Formula  Symmetry  System  Theory  Remark  Result  experiment
CsAlTiO4  F-43m  temperature: 1200  PET-MAD corrected by r2SCAN, by classical dynamics at 300 K  -  α$_{L}$(300 K) from MD with a DFT-corrected MLIP -2.3 ppm/°C  -
EuBiS$_{2}$F  P4/nmm  -  DFT (r2SCAN)  -  maximum atomic magnetic moment μ$_{max}$ 6.58 μ_B; magnetization 0.71 T; unsigned degree of spin polarisation at E$_{F}$ 82 %; magnetic energy difference ΔE = E$_{other}$ − E$_{FM}$ (lowest-energy other order) 0.0 meV per magnetic atom  -
Nb$_{2}$OsAl$_{3}$  P6$_{3}$/mmc  -  DFT (r2SCAN)  -  theoretical electronic band gap 0.0 eV  -
Tm$_{2}$Au$_{5}$  C2/m  -  DFT (PBE)  -  B$_{0}$ 106 GPa  -
Sr$_{2}$PI  R-3m  -  r2SCAN+rVV10  -  volume per atom 34 Å^3/atom  -
BiV$_{2}$O$_{6}$  C2/m  -  DFT (r2SCAN)  the magnetic order is undecided  maximum atomic magnetic moment μ$_{max}$ 0.43 μ_B; magnetization 0.00 T; magnetic energy difference ΔE = E$_{other}$ − E$_{FM}$ (lowest-energy other order) -1 meV per magnetic atom  -
hexagonal La₃AgSnS₇  P6₃  -  DD-r2SCANH with spin-orbit coupling  -  theoretical electronic band gap 3.2 eV  -
RbKNb$_{2}$O$_{6}$  Imm2  no spin  r2SCANh  -  theoretical electronic band gap 3.5 eV  -
CuReO$_{4}$Cl  Pmmn  -  DFT (r2SCAN)  -  density 5.07 g/cm3; E$_{hull}$ (compound itself excluded from the hull) 15 meV/atom; E$_{coh}$ per atom 4.80 eV atom⁻¹  -
LiCoCrF6  P42nm  -  r2SCAN+U  -  volume per atom 11 Å^3/atom  -
Ba$_{3}$P$_{14}$  P-3m1  -  r2SCAN+rVV10  -  E$_{form}$ -0.5 eV atom⁻¹  -
Ti$_{2}$NiP$_{2}$  Pnma  -  DFT (r2SCAN)  -  net magnetic moment μ 0.0 μB/atom  -
rhombohedral K₂NiVCl₆  R3̄  -  r2SCAN+U  -  E$_{form}$ -1.7 eV atom⁻¹  -
RbMn2AsTe  I4mm  -  r2SCAN+rVV10  -  net magnetic moment μ 0.0 μB/atom  -
Sr$_{4}$ScSbS$_{4}$  I4/m  -  vdW-DF3-opt2  -  net magnetic moment μ 0.0 μB/atom  -
Mg4CdPb  Amm2  -  DFT (r2SCAN)  -  E$_{form}$ -0.1 eV atom⁻¹  -
ScRh$_{2}$Pb  Fm-3m  -  DFT (PBEsol)  -  net magnetic moment μ 0.0 μB/atom  -
BIBO (BiB$_{3}$O$_{6}$)  -  -  DFT (r2SCAN)  -  theoretical electronic band gap 4.4 eV  band gap = 4.55 eV (single crystal)
FeMoTeO$_{6}$  P2$_{1}$2$_{1}$2  -  r2SCAN+U  -  E$_{form}$ -1.6 eV atom⁻¹  -
TlP6Cl  P1  -  DFT (r2SCAN)  -  net magnetic moment μ 0.0 μB/atom  -
(C2H4O2)2(Cl2)  P-1  -  r2SCAN+D4  -  density 1.52 g/cm3; E$_{hull}$ (compound itself excluded from the hull) 315 meV/atom  -
EuB$_{2}$O$_{3}$F$_{2}$  P31m  -  DFT (r2SCAN)  -  E$_{form}$ -3.1 eV atom⁻¹  -
Hf$_{3}$N$_{4}$  Cmmm  -  DFT (PBE)  -  theoretical electronic band gap 0.0 eV  Hf3N4 (cubic Th3P4 type, I-43d): band gap = 1.8 eV (nearly direct; spectroscopy combined with theory, soft X-ray spectroscopy)
Rb2CrCl2F4  I4/mmm  -  r2SCAN+U  -  E$_{form}$ -2.5 eV atom⁻¹  -